DFT results

Within DFT-r2SCAN, KSrBe2B2O6F in No. 176 is found to have a mean net atomic charge of K from Bader analysis of 0.87 e, a mean net atomic charge of Sr from Bader analysis of 1.68 e, a mean net atomic charge of Be from Bader analysis of 1.77 e, a mean net atomic charge of B from Bader analysis of 2.41 e, a mean net atomic charge of O from Bader analysis of -1.67 e and a mean net atomic charge of F from Bader analysis of -0.92 e. Within DFT-r2SCAN, Al3RuSc2 in No. 166 is found to have a DOS at the Fermi level of 0.64 per eV per atom. Within DFT-r2SCAN, Y3In4 in R-3 (remark: metallic, and in good metals electrons carry most of the heat) is found to have a K/μ of 2.90, a longitudinal sound velocity vL of 3.67 km s⁻¹, a transverse elastic wave velocity vt of 1.78 km s⁻¹, a mean sound velocity vm of 2.01 km s⁻¹, a ΘD of 201 K and a minimum lattice thermal conductivity κ_min of 0.46 W/m-K. Within DFT-HSE06, AmCs8O6 in No. 148 is found to have a calculated band-gap energy of 1.63 eV. GaMnTlF6 in No. 149 was studied in DFT-HSE06, where its calculated lowest direct bandgap equals 5.17 eV and its calculated Eg (with SOC) equals 4.92 eV. CeBr2Cl in Cmcm was studied in DFT-HSE06, where its calculated lowest direct bandgap equals 4.23 eV. PdSe2 in Pnnm was studied in DFT-r2SCAN, where its unscreened Drude plasma energy equals 4.50 eV, its minimum Drude plasma frequency over polarization directions equals 4.13 eV, its lowest-energy plasmon equals 19.08 eV, its −ε′/ε″ (633 nm) equals 0.14, its absorptance averaged over the solar spectrum in the opaque limit equals 46 % and its VLT (10 nm film) equals 37 %. Within DFT-r2SCAN, Zn3PtNb2 in No. 194 is found to have a ΔEf of -0.37 eV atom⁻¹. Cs2US2Cl4 in C2/m was studied in r²SCAN+rVV10, where its mean net atomic charge of Cs from Bader analysis equals 0.87 e, its mean net atomic charge of U from Bader analysis equals 2.30 e, its mean net atomic charge of S from Bader analysis equals -0.73 e and its mean net atomic charge of Cl from Bader analysis equals -0.64 e. Within DFT-r2SCAN, Co2LaAs2 in No. 129 is found to have an absorption cross section per unit volume of a small sphere in water from 400 to 700 nm of 15 μm²/μm³ and an absorption cross section per unit volume of a small sphere in water from 700 to 1350 nm of 7.7 μm²/μm³. Within DFT-r2SCAN, Pd7Mo in No. 139 is found to have a volume dependence of the magnetic moment, ∂ln m/∂ln V of 4.97 and a K of 198 GPa. WTbO4Br in No. 2 was studied in DFT-r2SCAN, where its effective mass of electrons equals 1.60 m_0. Within DFT-r2SCAN, AuAgCa2 in No. 38 is found to have a cell volume per atom of 25.9 Å^3/atom. stillwellite-type barium borophosphate was studied in GW (G0W0@r²SCAN), where its calculated lowest direct bandgap equals 8.92 eV, its QP weight at the VBM equals 0.81, its quasiparticle renormalization factor Z at the CBM equals 0.87, its calculated Eg (with SOC) equals 8.93 eV and its calculated minimum direct band gap with spin-orbit coupling equals 8.93 eV. Os3V2Si2 in No. 160 was studied in DFT-HSE06, where its calculated lowest direct bandgap equals 1.31 eV, its calculated Eg (with SOC) equals 0.52 eV and its calculated minimum direct band gap with spin-orbit coupling equals 1.19 eV. Within DFT-r2SCAN, Sn6Mn6Sc in No. 191 is found to have an incompressibility of 65 GPa. Within r²SCAN+rVV10, K2NaInBr4 in P2/m is found to have a Vzz(Na) of 0.124 ×10²¹ V/m², a Na-site field-gradient asymmetry parameter of 0.16, an absolute value of the nuclear quadrupole coupling constant of sodium of 0.311 MHz, a position of the highest-frequency peak in the sodium NQR spectrum of 0.156 MHz, a Vzz(In) of -1.07 ×10²¹ V/m² and an In-site field-gradient asymmetry parameter of 0.44. Within r²SCAN+rVV10, o'-phosphorus pentoxide is found to have a mean net atomic charge of P from Bader analysis of 3.89 e and a mean net atomic charge of O from Bader analysis of -1.55 e. Within DFT-r2SCAN, In3Cu2Sc3 in No. 189 is found to have a 450 nm reflectance of 43 %, a 550 nm reflectance of 53 %, a 633 nm reflectance of 55 % and a 650 nm reflectance of 55 %. Within DFT-r2SCAN, Bi2Ca3O7 in No. 36 is found to have a mean net atomic charge of Ca from Bader analysis of 1.59 e, a mean net atomic charge of Bi from Bader analysis of 2.17 e and a mean net atomic charge of O from Bader analysis of -1.30 e. Within r²SCAN+rVV10, InLaSr2Se5 in No. 36 is found to have an energy offset between the first and second valence bands of 0.00 eV. C15 Ni2Zr was studied in DFT-r2SCAN, where its unscreened plasma frequency equals 3.46 eV, its rms Fermi velocity ⟨v_F²⟩^(1/2) equals 2.53 ×10⁵ m/s and its resistivity–mean free path product (ρλ) equals 10.8 ×10⁻¹⁶ Ω m². Within r²SCAN+rVV10, ScSrLiBr6 in No. 163 is found to have a conduction-band effective mass parallel to the ab plane of 12 m_0 and a conduction-band effective mass along c of 24 m_0. Within DFT-r2SCAN, In2Ag in No. 225 is found to have a cell volume per atom of 24.1 Å^3/atom. As measured, In2Ag (I4/mcm) has a volume of 22.17 Å³/atom (diffraction).